Within DFT (PBE), the (100) surface of Zr3Ga2 (P4/mbm) (7.4 Å film) is found to have a vacuum work function of 3.72 eV.
Within PET-OMat-S (machine-learned potential), As3BiIn12P6Sb2 (P1, #1) is found to have a ΔH_f of -0.15 eV atom⁻¹.
A neutral S-on-Ni antisite in NiS (P-3m1, #164) (simulation box of 36 atoms) was studied in r2SCAN meta-GGA, where its density of states within about 0.4 eV of the Fermi energy equals 0.706 states/eV per atom.
Within DFT (PBEsol), WC-type NW is found to have a density of states within about 0.4 eV of the Fermi energy of 0.503 states/eV per atom.
Within HSEsol, cubic AsGa(110) (d_slab = 12.1 Å) is found to have a calculated smallest direct gap of 1.749 eV. In experiments on bulk AsGa (F-43m), the band gap is 1.42 eV (296 K, photoluminescence peak).
ordered SnGe0.5Si5.5C (Cm, #8) was studied in DFT (PBE), where its average volume per atom equals 19.6 Å³ per atom.
P substituting for S in SrS2 (I4/mcm) (1 in 16) was studied in DFT (PBEsol) (remark: doubtful), where its calculated largest E_g near the Fermi energy equals 0.873 eV. In the lab, SrS2 (C2/c) shows a band gap of 2.47 eV (nanostructure, diffuse reflectance).
Within DFT (PBE), AlCoCu (I4mm, #107) (remark: doubtful) is found to have a density of states within about 0.2 eV of the Fermi energy of 0.478 states/eV per atom.
Within DFT (PBEsol), a neutral Ge monovacancy in ordered WSi1.5Ge0.5 (Amm2, #38) (36-atom supercell, referenced to the pure elements) is found to have a ΔE_f of 2.06 eV.
ordered Ta0.5Nb0.5PO5 (P4mm, #99) was studied in r2SCAN meta-GGA, where its incompressibility equals 127 GPa.
Within r2SCAN meta-GGA, an As substitutional on P in In4NP2Sb (P-4m2, #115) (1/8 substitution) (remark: doubtful) is found to have a density of states within about 0.4 eV of the Fermi energy of 0.092 states/eV per atom.
The (001) surface of Pd (Fm-3m) (5.9 Å film) was studied in DFT (PBEsol), where its vacuum work function equals 5.25 eV. Experiment gives Pd (Fm-3m) a work function of 5.12 eV (given as minus the chemical potential of the bulk metal).
ReW6 (P-1, #2) was studied in DFT (PBEsol), where its density of states within about 0.4 eV of the Fermi energy equals 0.626 states/eV per atom.
Within HSE06@PBE, the (100) surface of PbFBr (P4/nmm) (8.3 Å film) is found to have a CBM depth below vacuum of 2.83 eV.
Within DFT (PBEsol), GeNV3(110) (Cmcm, #63) (d_slab = 5.7 Å) is found to have a vacuum work function of 3.94 eV.
Br12Cs4PbSn3 (Im-3m, #229) was studied in r2SCAN meta-GGA, where its average volume per atom equals 40.2 Å³ per atom.
Within MACE-MPA-0 (machine-learned potential), ReSb4 (P-1, #2) is found to have a ΔH_f of 0.22 eV atom⁻¹.
Br3Sb (C2/m, #12) was studied in DFT-LDA, where its average volume per atom equals 31.1 Å³ per atom. Measurements on Br3Sb (P212121) find a volume of 34.39 Å³/atom (diffraction).
Within DFT-LDA, PdSe2 (Pa-3, #205) (remark: doubtful: it includes the strain energy of another functional's geometry) is found to have a ΔH_f of -0.24 eV atom⁻¹.
Within DFT (PBE), ordered Zr1.5Ti0.5N(010) (Amm2, #38) (d_slab = 11.5 Å) is found to have a γ_surf of 2.14 J/m^2.
BaS2(100) (Cmmm, #65) (d_slab = 10.8 Å) was studied in DFT (PBE), where its γ_surf equals 0.86 J/m^2.
Within PET-OMAD-S+D3(BJ) (machine-learned potential), As2K4Zn(11-20) (R-3m, #166) (d_slab = 11.4 Å) is found to have a γ_surf of 0.45 J/m^2.
Within PET-OMat-S (machine-learned potential), a neutral Ta-on-Al antisite (next to 8 Al, 3 Nb and 1 Ta) in ordered Ta0.5Nb0.5Al3 (C2/m, #12) (24-atom supercell, referenced to the pure elements) is found to have a ΔE_f of 1.38 eV.
Within DFT (PBE), CNNbTa(100) (Imm2, #44) (d_slab = 6.0 Å) is found to have a γ_surf of 2.69 J/m^2.